Calculated properties

Compound; Space group; Case; Method; Volume [Å³/atom]; expt.
orthorhombic TaPd2; Immm, no. 71; -; rVV10; 16.3; volume = 15.36 Å³/atom (diffraction)
rhombohedral ordered In0.75Ga0.25P0.5Sb0.5; R3m, no. 160; -; rev-vdW-DF2; 29.7; -
Ti4MgC2P; P-6m2; -; r2SCAN; 14.1; -
V6Mo3TiCr2; Immm; -; PET-OMat-S (machine-learned potential); 13.9; -
zinc-blende GaN; F-43m; -; rMS-RPBEl; 11.5; GaN (P63mc): volume = 11.52 Å³/atom (diffraction)
rhombohedral ZnInAsSe; R3m, no. 160; -; PBEsol; 25.4; -
orthorhombic Rb2NaAgTiTe4; C222, no. 21; -; r2SCAN; 37.9; -
tetragonal Cs2NiF5; P4/mmm, no. 123; uniaxial [001] strain of -2.4%; HSE06; 21.3; -
rhombohedral SnReS4; R3m, no. 160; -; vdW-DF3-opt1; 19.7; -
triclinic CuAgCdGeS3Se; P1, no. 1; -; LDA; 20.8; -
Mg2CdZnTe4; P-4m2; +1% biaxial strain in the (110) plane; LDA+U; 31.3; -
TbAgTe2; P-421m; -; HSEsol; 29.0; -
monoclinic Ac2YTl3Te6; C2/m, no. 12; (010) biaxial strain, ε = +1%; MACE-MPA-0 (machine-learned potential); 39.6; -
cubic VPtAl; F-43m, no. 216; -; HSE12; 16.4; -
tetragonal CsMg4PAs2; P4/mmm, no. 123; under 1.5 GPa; HISS; 25.1; -
hexagonal YOs; P6_3/mmc, no. 194; -; HSE06; 23.3; -